Calculated properties

Crystal  Space group  Functional  Average volume per atom [Å^3/atom]  expt.
HfSn₃S₆  R3m, rhombohedral  r²SCAN+rVV10  23.6  -
Y₂Ag₇O₂Br₇Cl₂  I4/mmm, tetragonal  r²SCAN  22.6  -
Sn4GeSi3  P-43m  r²SCAN  27.6  -
ordered MgTe₀.₇₅S₀.₂₅  Pmm2, orthorhombic  r²SCAN+rVV10  30.3  -
Tc₉Ni  P2₁/m, monoclinic  r²SCAN  13.8  -
Mg₃Pd₅Cu  I4mm, tetragonal  r²SCAN  14.9  -
LaTaO₄ (lanthanum tantalate)  P2₁/c, monoclinic  r²SCAN  13.2  LaTaO4 (Cmc21): volume = 13.70 Å³/atom (diffraction)
HfNb₄Mo  P4/mmm, tetragonal  PBEsol  17.7  -